Q: What does r²SCANh give for AlCl3 [C2/m]?
A: The cell length a is 5.954 Å, the lattice parameter b is 10.308 Å, the cell length c is 6.372 Å and the beta is 107.55 degrees.
As measured, it has a = 5.914, b = 10.234, c = 6.148 Å (diffraction structure refinement, on the paper's own axes).

Q: What does PBE0 give for rutile MnF2 [P42/mnm] (remark: in its own antiferromagnetic order)?
A: The magnetic moment per atom is 0.00 Bohr magnetons per atom.